Calculations on BaSrZr₂O₆ in P4/mmm, no. 123 (at p = 4.5 GPa) with DFT-r2SCAN yield an average volume per atom of 14.2 A^3/atom.
Calculations on MnFe₃Co₂Ni₂ in Fmmm, no. 69 (+2% biaxial strain in (001), no Poisson relaxation) with DFT (LDA) yield a total magnetic moment per atom of 2.03 Bohr magnetons per atom.
Calculations on Fe₄CoNi₃ in I4/mmm, no. 139 with SevenNet-0 (machine-learned potential) yield a ΔEf of -0.05 eV atom⁻¹.
With DFT-PBE, we obtain for HfGe in Fm3̄m, no. 225 an average volume per atom of 20.2 A^3/atom.
Calculations on NiCo2Si3 in P4/mmm (on the lattice of RuCo2Si3) with DFT-PBE yield a N(E) within ~0.2 eV of EF of 0.667 states/eV per atom.
With SevenNet-0 (machine-learned potential), we obtain for monoclinic BaBiO₃ in C2/m, no. 12 (+1.5% biaxial strain in (001), no Poisson relaxation) a total energy per atom referenced to zero strain of 5.149 meV/atom and an average in-plane stress (tensile positive) of 3.058 GPa.
With TPSS, we obtain for 1T-PdTe₂ a min. optical phonon freq. at Γ (imag. as negative) of 76.80 1/cm.
Calculations on CaZrO₃ in P3m1, no. 156 (-2% equibiaxial strain in (0001)) with HSE06@PBE yield a calculated minimum direct band gap of 5.543 eV.
With DFT-r2SCAN, we obtain for B2 YAg a bulk elastic modulus of 72 GPa. When YAg (Pm-3m) is measured, the bulk modulus is 70.1 GPa (single crystal, from measured single-crystal elastic constants).
With PET-MAD-S 1.6 (machine-learned potential), we obtain for Pb₂ZrSnO₆ in Fm3̄m, no. 225 (at p = 2.5 GPa) an average volume per atom of 13.7 A^3/atom.
Calculations on YBiCr2O6 in R3 (+3.6% biaxial strain in the (0001) plane, other dimensions held) with DFT-PBE yield a total magnetic moment per atom of 0.60 Bohr magnetons per atom.
With DFT (LDA), we obtain for Ag₂ZnIn₂S₅ in P3m1, no. 156 (+3% equibiaxial strain in (0001)) a N(E) within ~0.4 eV of EF of 0.345 states/eV per atom.